Simulation summary

ScGaAl2N4 (P3m1), +1% uniaxial strain along [0001] by r²SCAN => a-axis length 3.207 Å, c 10.49 Å, mass density 3.993 g/cc, mean nearest-neighbour distance 1.937 Å, shortest Al nearest-neighbour distance 1.905 Å, longest Al–neighbour distance in the first coordination sphere 1.940 Å
MoAl₄ (#87) by r²SCAN => a-axis length 6.556 Å, c 3.508 Å, mass density 4.491 g/cc, mean nearest-neighbour distance 2.662 Å; vs experimental value: MoAl4 (Cm): density 4.287 g/cm³ (X-ray)
Sr₂ScO₃Cl (#129) by r²SCAN => a-axis length 4.080 Å, c 14.12 Å, mass density 4.290 g/cc, mean nearest-neighbour distance 2.289 Å; vs experimental value: a = 4.081, c = 14.111 Å (single crystal, X-ray diffraction)
lithium platinate (#12), +1.5% uniaxial strain along [100] by r²SCAN => a-axis length 5.273 Å, unit cell dimension b 8.936 Å, c 5.075 Å, mass density 7.625 g/cc, mean nearest-neighbour distance 2.056 Å, shortest Pt nearest-neighbour distance 2.027 Å; vs experimental value: Li2PtO3 (C2/m): a = 5.184 Å (on the paper's own axes)
Ti₅Pt₃ (#115) by r²SCAN => a-axis length 4.961 Å, c 5.064 Å, mass density 10.99 g/cc, mean nearest-neighbour distance 2.537 Å
VRu₂Mg (#225), at 10 GPa by r²SCAN => a-axis length 5.954 Å, mass density 8.730 g/cc, mean nearest-neighbour distance 2.578 Å, Mg-site bond length averaged over the 8 nearest neighbours 2.578 Å
FeAlGe (#129) by r²SCAN => a-axis length 3.941 Å, c 5.443 Å, mass density 6.107 g/cc, mean nearest-neighbour distance 2.438 Å, shortest Fe nearest-neighbour distance 2.424 Å, longest Fe–neighbour distance in the first coordination sphere 2.787 Å
HfZrCuIn (#139), at 15 GPa by r²SCAN => a-axis length 4.222 Å, c 15.50 Å, mass density 10.77 g/cc, mean nearest-neighbour distance 2.791 Å, Cu-site bond length averaged over the 12 nearest neighbours 2.814 Å
Ga7N2P2As3 (R3m), +0.75% biaxial strain in the (0001) plane by r²SCAN => a-axis length 3.779 Å, c 64.14 Å, mass density 5.042 g/cc, mean nearest-neighbour distance 2.220 Å, shortest Ga nearest-neighbour distance 1.942 Å, longest Ga–neighbour distance in the first coordination sphere 2.438 Å
Ga₂Al₅P₄Sb₃ (#160) by r²SCAN => a-axis length 4.074 Å, c 70.17 Å, mass density 3.771 g/cc, mean nearest-neighbour distance 2.441 Å, shortest Sb nearest-neighbour distance 2.566 Å, longest Sb–neighbour distance in the first coordination sphere 2.657 Å
Ga2Al (P4/mmm) by r²SCAN => a-axis length 2.893 Å, c 6.328 Å, mass density 5.219 g/cc, mean nearest-neighbour distance 2.634 Å
Zr₃IrCoNiAl₃ (#174) by r²SCAN => a-axis length 6.994 Å, c 3.447 Å, mass density 7.558 g/cc, mean nearest-neighbour distance 2.573 Å
ε-Cu3Sn (Pmmn), -2.4% biaxial strain in the (010) plane by r²SCAN => a-axis length 4.178 Å, unit cell dimension b 5.647 Å, c 4.674 Å, mass density 9.318 g/cc, mean nearest-neighbour distance 2.594 Å, shortest Sn nearest-neighbour distance 2.671 Å; vs experimental value: Cu3Sn (Pmmn): a = 4.32, b = 5.49, c = 4.74 Å (diffraction, on the paper's own axes); unstrained Cu3Sn (orthorhombic Cu3Ti type, Pmmn): density 8.9 g/cm³
NaLa₂TaO₆ (#14) by HSE06 => a-axis length 5.684 Å, unit cell dimension b 5.972 Å, c 9.903 Å, mass density 6.894 g/cc, mean nearest-neighbour distance 2.096 Å, conventional unit-cell parameter β 124.1 degrees
fluorite-type barium bromide (#225) by r²SCAN => a-axis length 7.721 Å, mass density 4.287 g/cc, mean nearest-neighbour distance 3.343 Å; vs experimental value: BaBr2 (Pnma): density 4781 kg/m³ (297 K)
L12 TiIr₃ by PBEsol => a-axis length 3.834 Å, mass density 18.39 g/cc, mean nearest-neighbour distance 2.711 Å, average distance d_avg from Ir to the 12 nearest atoms 2.711 Å; vs experimental value: a = 3.845 Å (diffraction)
BaCaN₄ (#5), -2% biaxial strain in the (001) plane by r²SCAN => a-axis length 6.540 Å, unit cell dimension b 4.090 Å, c 7.023 Å, mass density 4.248 g/cc, mean nearest-neighbour distance 1.637 Å, shortest Ca nearest-neighbour distance 2.324 Å
Al₄P₂AsSb (#38) by r²SCAN => a-axis length 4.027 Å, unit cell dimension b 8.061 Å, c 11.41 Å, mass density 3.287 g/cc, mean nearest-neighbour distance 2.430 Å, shortest As nearest-neighbour distance 2.464 Å
Ag₃TaSSe₃ (#160), -2.25% biaxial strain in the (0001) plane by r²SCAN => a-axis length 8.445 Å, c 11.27 Å, mass density 5.535 g/cc, mean nearest-neighbour distance 2.449 Å, shortest Ta nearest-neighbour distance 2.312 Å, longest Ta–neighbour distance in the first coordination sphere 2.474 Å
Nb3Ru4Cu (I4/mmm) by r²SCAN => a-axis length 4.422 Å, c 12.30 Å, mass density 10.31 g/cc, mean nearest-neighbour distance 2.639 Å, shortest Cu nearest-neighbour distance 2.703 Å, longest Cu–neighbour distance in the first coordination sphere 3.127 Å
Cd₂Zn₃S₂Se₃ (#44), +0.5% biaxial strain in the (001) plane by r²SCAN => a-axis length 4.051 Å, unit cell dimension b 4.069 Å, c 28.81 Å, mass density 5.050 g/cc, mean nearest-neighbour distance 2.467 Å, shortest Se nearest-neighbour distance 2.459 Å
Sn₂Ge₂Se₃Te (#6) by r2SCAN+rVV10 => a-axis length 4.713 Å, unit cell dimension b 4.026 Å, c 11.37 Å, mass density 5.752 g/cc, mean nearest-neighbour distance 2.652 Å, conventional unit-cell parameter β 90.05 degrees
ZrMoAl6 (P4/mmm) by r²SCAN => a-axis length 3.857 Å, c 8.614 Å, mass density 4.524 g/cc, mean nearest-neighbour distance 2.727 Å
CdZnGe₂P₄ (#82) by r²SCAN => a-axis length 5.594 Å, c 10.82 Å, mass density 4.384 g/cc, mean nearest-neighbour distance 2.364 Å